How well do first-principles methods describe Fe(NH3)2C2O4 (C2/c)?

Volume: lab: 10.59 Å³/atom (293 K, diffraction) | calculated: r2SCAN+U+rVV10 10.22 Å³/atom